Compound  Symmetry  Case  Functional  Remark  Result  experiment
geikielite (TiMgO3)  R-3  -  PBEsol  -  volume 10.2 Å³/atom  volume 10.25 Å³/atom (diffraction)
MoNbTaC2  R3m  -  PET-OMat-S (machine-learned potential)  -  volume 12.5 Å³/atom  -
w-BN  P63mc  -  GW (G0W0@PBEsol)  -  calculated smallest direct gap 10.24 eV  BN (hexagonal (layered), P63/mmc): smallest direct gap 6.42 eV (film, 300 K, photocurrent excitation spectroscopy)
rock-salt BaSe  -  at 2 GPa  PBEsol  -  bulk modulus 49 GPa  BaSe (Fm-3m) at ambient pressure: bulk modulus 39.6 GPa (298 K, isothermal)
marcasite-type RuAs2  Pnnm  -  PBEsol  -  lowest optical phonon at the zone centre (negative if imaginary) 128.6 cm⁻¹; mean lattice thermal conductivity at 300 K 35.68 W/(m K); mean lattice thermal conductivity at 300 K with a single isotope of each element 38.14 W/(m K)  thermal conductivity 16 W/(m K) (polycrystal, 295 K, laser flash)
2H-SiC  -  -  PBEsol  -  bulk modulus 223 GPa  SiC (cubic, F-43m): bulk modulus 210 GPa (polycrystal, 293 K)
Mg2K2SbP  Imma  -  PBEsol  -  formation energy -0.61 eV/atom  -
stishovite (SiO2)  P42/mnm  -  BKS (force field)  -  volume 7.6 Å³/atom  volume 7.75 Å³/atom (diffraction)
TiZrHfN3  I4mm  -  LDA  -  density of states within about 0.2 eV of the Fermi level 0.342 states/eV per atom  -
ScTlSe2  I4/mcm  -  PET-OMAD-S (machine-learned potential)  doubtful: the cell is unstable against strain in DFT  elastic constant C11 31.78 GPa; elastic constant C12 9.41 GPa; elastic constant C13 19.21 GPa; elastic constant C33 87.79 GPa; elastic constant C44 -79.24 GPa  -
KRbF2  P4/mmm  -  PET-OMAD-S (machine-learned potential)  -  transverse speed of sound in a polycrystal 2.202 km/s; elastic Debye temperature 266.2 K  -
Sr2N  R-3m  lattice fixed to that of Ca2N  PBEsol  -  bulk modulus 58 GPa  -
half-Heusler ZnLiAs  F-43m  at 8 GPa  PBEsol+U  -  volume 15.1 Å³/atom  -
cubic AlSb  -  uniaxial strain ε = +3% along [110]  SevenNet-0 (machine-learned potential)  -  energy relative to the unstrained cell 3.873 meV/atom; uniaxial stress, positive in tension 1.382 GPa  -
Mo3Nb  Fm-3m  -  PBEsol  -  density of states within about 0.4 eV of the Fermi level 0.520 states/eV per atom; shear modulus (Hill average) 112.3 GPa; Young's modulus (Hill average) 294.1 GPa; highest zone-centre vibration of the computed cell 249.4 cm⁻¹; energy of mixing from Mo and Nb in the Im-3m structure -86.77 meV/atom; Poisson's ratio (Hill average) 0.309  -
TaNaN2  R-3m  (11-20) plane strained biaxially by -1.6%  rev-vdW-DF2  doubtful  mean electron effective mass 0.60 m_e  -
Al5Mo  P6322  -  PBEsol  -  elastic constant C33 284.5 GPa; elastic constant C44 108.2 GPa; Poisson's ratio (Hill average) 0.188; longitudinal speed of sound in a polycrystal 7.863 km/s; transverse speed of sound in a polycrystal 4.873 km/s; elastic Debye temperature 646.3 K  -
rock-salt ZrC  Fm-3m  -  r2SCAN  -  phonon-limited resistivity at 300 K 18.3 μΩ cm  resistivity 42 μΩ cm (cubic (A1))
RuO2  P42/mnm  +1% biaxial strain in the (001) plane  PBEsol  -  density of states within about 0.2 eV of the Fermi level 0.599 states/eV per atom; Drude plasma energy (mean over directions) 3.642 eV; Drude plasma energy (in the basal plane) 3.643 eV; Drude plasma energy (along c) 3.639 eV; resistivity times mean free path, ρλ (mean over directions) 11.51 10⁻¹⁶ Ω m²; resistivity times mean free path, ρλ (in the basal plane) 11.76 10⁻¹⁶ Ω m²  RuO2 (P42/mnm): plasma energy 3.16 eV (in the basal plane, for light polarised along a, at 10 K and at room temperature, from optical reflectivity, on a single crystal); unstrained RuO2 (P42/mnm): plasma energy 5.22 eV (Drude term of Drude-Lorentz fit, bulk)
GaAl3P4  P-43m  -  PET-OMAD-S (machine-learned potential)  -  bulk modulus 82 GPa  -
ScLa3N  Pm-3m  -  MACE-MPA-0 (machine-learned potential)  -  lowest optical phonon at the zone centre (negative if imaginary) 56.08 cm⁻¹  -
B2 IrAl  Pm-3m  -  PBEsol  without LO-TO splitting  highest zone-center phonon frequency 293 cm-1  -
rhombohedral Al4C3  R-3m  at 12 GPa  PBEsol  -  bulk modulus 210 GPa  Al4C3 (R-3m) at ambient pressure: bulk modulus 233 GPa
rock-salt MgS  -  -  MACE-MPA-0+D3(BJ) (machine-learned potential)  -  volume 17.0 Å³/atom  volume 17.61 Å³/atom (diffraction)
RbO3I  R3m  -  SevenNet-0 (machine-learned potential)  -  formation energy -1.04 eV/atom  -
Cd4Sr  I4/mmm  -  r2SCAN  -  bulk modulus 43 GPa  -
NaHF2  R-3m  -  PET-OMAD-S (machine-learned potential)  -  shear modulus (Hill average) 11.34 GPa; Young's modulus (Hill average) 30.34 GPa; elastic constant C11 40.84 GPa; elastic constant C12 14.86 GPa; elastic constant C13 26.88 GPa; elastic constant C33 92.38 GPa  -
GaScN2  R-3m  at 8 GPa  LDA  -  calculated smallest direct gap 2.808 eV  -
TiZrC2  P4/mmm  superlattice, 1/1 stacking  PBEsol  -  resistivity times mean free path, ρλ (along c) 24.62 10⁻¹⁶ Ω m²  -
Pb2TeS  P4/mmm  -  PBEsol  -  bulk modulus 52 GPa  -
Zn2MgO3  I-4m2  -  PBEsol  without LO-TO splitting  highest zone-center phonon frequency 579 cm-1  -
α-Ti  P63/mmc  at 4.5 GPa  optB88-vdW  -  density of states within about 0.2 eV of the Fermi level 1.055 states/eV per atom; Drude plasma energy (mean over directions) 4.010 eV; Drude plasma energy (in the basal plane) 3.962 eV; Drude plasma energy (along c) 4.104 eV; resistivity times mean free path, ρλ (mean over directions) 11.27 10⁻¹⁶ Ω m²; resistivity times mean free path, ρλ (in the basal plane) 12.36 10⁻¹⁶ Ω m²  Ti (P63/mmc) at ambient pressure: plasma energy 2.52 eV (Drude fit by eye to infrared optical constants)